According to PBEsol, the (100) surface of Sc3CoC4 (Immm) (6.8 Å film) has a theoretical band-gap energy of 0.00 eV. In the lab, bulk Sc3CoC4 (Immm) shows a band gap of 0 eV (a metal, no gap).
According to PBEsol, columbite titanium dioxide has a cell parameter a of 4.545 angstrom, a lattice parameter b of 5.500 angstrom and a unit-cell parameter c of 4.891 angstrom. When it is measured, a = 4.531, b = 5.501, c = 4.906 Å (powder, on the paper's own axes).